A gallium dopant on an aluminum site in AlMoB MAB phase (25% Ga doping) was studied in DFT-r2SCAN, where its cell length a equals 3.216 Å, its b lattice parameter equals 13.90 Å, its lattice constant c equals 3.104 Å, its average nearest-neighbor distance at the doped site equals 2.340 Å and its relative change in volume per atom equals 0.006 %. Hg3Sb2S2Cl8 in C2/m was studied in SCAN, where its electron band mass equals 1.63 m0. A silicon dopant on an indium site (site 1 of 5) in AlIn5Sb6 in #1 (1 in every 10 substituted) was studied in LAK, where its calculated E_LUMO − E_HOMO equals 0.000 eV. Within DFT-r2SCAN, a (11-20)-oriented surface of PtRu in #187 (film 5.5 angstroms in thickness) is found to have a mean nearest-neighbor separation of 2.560 Å, a vertical distance between the film's topmost and bottommost nuclei of 4.023 Å and a minimum interatomic distance of 2.505 Å. AlInGa2O6 in Cm was studied in DFT (LDA), where its volume equals 10.7 Å^3/atom. A (001)-oriented surface of CsI3 in #62 (film 5.0 angstroms in thickness) was studied in PET-OMAD-S (machine-learned potential), where its surface energy γ equals 0.08 J/m2. kesterite-type SnNiCu2Se4 was studied in DFT-PBEsol, where its density of states within about 0.4 eV of the Fermi energy equals 0.593 states/eV per atom. As substituting for Ge in wurtzite SiGe in P63mc (1 in 18) was studied in DFT-r2SCAN, where its calculated widest band gap in the vicinity of the Fermi level equals 0.330 eV and its calculated E_LUMO − E_HOMO equals 0.000 eV. Experiment gives Si0.5Ge0.5 (alloy, amorphous) an optical gap of 1.43 eV (film, hydrogenated a-Si,Ge:H, about 50 at.% Ge, magnetron sputtered, Tauc plot). A (100)-oriented surface of TiAl3-type Pd3V (film 7.6 angstroms in thickness) was studied in DFT-PBEsol, where its mean nearest-neighbor separation equals 2.578 Å, its vertical distance between the film's topmost and bottommost nuclei equals 5.801 Å and its minimum interatomic distance equals 2.542 Å. A neutral gallium-on-phosphorus antisite (site 2 of 6) in AlGa4InP6 in #1 (relative to the pure elements, supercell of 24 atoms) was studied in PET-OMat-S (machine-learned potential), where its formation energy E_f equals 2.55 eV. A carbon dopant on a nitrogen site (site 1 of 4) in MoCrN2 in #156 (6.25% C doping) was studied in vdW-DF (remark: doubtful), where its density of states within about 0.4 eV of the Fermi energy equals 0.596 states/eV per atom. A (001)-oriented surface of MnAs in #62 (film 8.9 angstroms in thickness) was studied in AM05, where its density of states within about 0.2 eV of the Fermi energy equals 0.771 states/eV per atom, its spin polarization around the Fermi energy equals -25.45 % and its largest local spin magnetic moment μ_spin equals 2.865 μ_B. Within DFT-PBEsol, a (11-20)-oriented surface of ordered In0.5Ga0.5P in #156 (film 8.1 angstroms in thickness) (remark: doubtful: it includes the strain energy of another functional's geometry) is found to have a surface energy γ of 0.61 J/m2. A neutral missing bromine atom (next to 3 Li) in LiSbBr4 in #166 (relative to the pure elements, supercell of 24 atoms) was studied in PET-OMat-S+D3(BJ) (machine-learned potential), where its formation energy E_f equals -2.59 eV. A (11-20)-oriented film of PtCo (slab thickness ca. 8 Å, Miller indices {110} in the underlying cubic lattice, Ir substitution at the outermost Co positions) was studied in vdW-DF-cx, where its workfunction equals 5.35 eV. Within DFT-PBEsol, a neutral aluminum self-interstitial in AlCd2AgTe4 in #25 (relative to the pure elements, supercell of 32 atoms) is found to have a formation energy E_f of 1.48 eV. A 2D form of 1T-TiSe2 in #164 (2L) was studied in LDA (VWN)+SOC, where its calculated bandgap energy equals 0.00 eV. In the lab, TiSe2 (normal phase, 2 trilayers, P-3m1) shows a band gap of 0.05 eV (few layers, film, 2 layers, 300 K, ARPES lineshape fitting). Within DFT-PBEsol, the (110) surface of Heusler Ni2MnSn in Fm-3m (4.2 Å film) is found to have a surface energy γ of 1.49 J/m2. InAlGaN3 in Cc was studied in DFT-PBE, where its orientationally averaged effective hole mass (harmonic average) equals 0.467 m0. AlGaNAs in #156 was studied in RPBE, where its density of states within about 0.4 eV of the Fermi energy equals 0.084 states/eV per atom. A (11-20)-oriented surface of ordered Hf0.5Ti0.5H2 in #166 (film 9.9 angstroms in thickness) was studied in DFT-PBE, where its workfunction equals 3.08 eV. An oxygen dopant on a carbon site (next to 3 Nb and 2 Ta) in ordered Ta0.5Nb0.5C in #187 (25% O doping) was studied in optB88-vdW, where its density of states within about 0.4 eV of the Fermi energy equals 0.521 states/eV per atom. A neutral missing chromium atom in VCrSr2O6 in #225 (simulation box of 40 atoms) was studied in DFT-PBE, where its average outward breathing displacement of the defect's nearest neighbours equals 0.185 Å and its greatest distance moved by any host atom equals 0.265 Å. A (110)-oriented surface of In4CuAg in #67 (film 7.0 angstroms in thickness) was studied in DFT-PBEsol (remark: doubtful), where its density of states within about 0.2 eV of the Fermi energy equals 0.408 states/eV per atom. A (11-20)-oriented surface of ordered Ga0.5Al0.5N in #160 (film 4.7 angstroms in thickness) was studied in HSEsol, where its calculated direct band gap equals 2.608 eV. TiHfNi2O6 in #146 was studied in LDA+U (remark: doubtful: it includes the strain energy of another functional's geometry), where its ΔE_mix vs. R-3 NiTiO3 and R-3 NiHfO3 equals 1.252 meV atom⁻¹. A (11-20)-oriented surface of PbMg in #166 (film 8.9 angstroms in thickness) was studied in DFT (LDA), where its workfunction equals 3.95 eV. Sc substituting for Y in YRu3AlSi in P-6m2 (1 in 6) was studied in DFT-PBEsol, where its cell length a equals 5.461 Å, its lattice constant c equals 3.729 Å, its average bond length at the dopant site (20 nearest neighbors) equals 3.274 Å and its relative change in volume per atom equals -0.541 %. Within DFT-PBE, a (001)-oriented surface of NbTa2Ge4Si2 in #21 (film 20.0 angstroms in thickness) is found to have a surface energy γ of 1.74 J/m2. Within SevenNet-l3i5 (machine-learned potential), Ca3P2O8 in #166 is found to have a ΔEf of -2.87 eV atom⁻¹. When Ca3P2O8 (phase not stated) is measured, the formation enthalpy is -3.2853 eV/atom (single crystal, 298 K). Within DFT (LDA), ZrCl in R-3m (remark: doubtful) is found to have a density of states within about 0.2 eV of the Fermi energy of 0.253 states/eV per atom. Within optB88-vdW, a (010)-oriented surface of Ge2Sb2Te5 in #8 (film 12.0 angstroms in thickness) is found to have an ionization potential of 4.60 eV.